Calculated properties

CoNiSi8V2 (R3m), biaxial ε∥ = +1%, (0001) plane by GGA-PBE -> N(E) within ~0.4 eV of EF 0.469 states/eV per atom, elastic strain energy 2.644 meV/atom, half-trace of the in-plane stress tensor (compression negative) 2.921 GPa
SiS2, sheet, on the lattice of GeS2 by revPBE+D3(BJ) -> conduction band minimum below the vacuum level 3.92 eV
ScFe4AlN2 (P-6m2) by MACE-MPA-0 (machine-learned potential) (remark: not the ground state) -> lowest optical phonon frequency at Γ (imaginary shown as negative) 36.09 cm^-1
NbS4V (P2_1/c) by HSE06+D3(BJ) -> max. atomic spin moment ms 1.685 Bohr magnetons
Ge3HfO8 (Immm) by GGA-PBE (remark: without LO-TO splitting) -> highest phonon wavenumber at q = 0 (without LO–TO splitting) 821 cm^-1
manganese aluminum (Pm-3m) by GGA-PBE -> net magnetic moment μ 0.92 μB/atom
ordered Ga0.25Al0.75N (P-4m2), -3.6% biaxial strain parallel to (110), zero out-of-plane strain by CHGNet 0.3.0 (machine-learned potential) -> elastic strain energy 38.68 meV/atom, half-trace of the in-plane stress tensor (compression negative) -15.88 GPa
chalcopyrite copper gallium diselenide (I-42d), biaxial ε∥ = +0.8%, (001) plane by GGA-PBEsol -> cell length a 5.635 Å, c lattice constant 11.01 Å, volumetric mass density 5.535 g/cm3, average nearest-neighbor distance 2.408 Å, shortest Se–neighbor distance in the first coordination shell 2.394 Å, longest Se–neighbour distance in the first coordination sphere 2.448 Å [experiment: unstrained CuGaSe2 (chalcopyrite, I-42d): density 5.56 g/cm³; unstrained CuGaSe2 (I-42d): a = 5.607, c = 10.99 Å]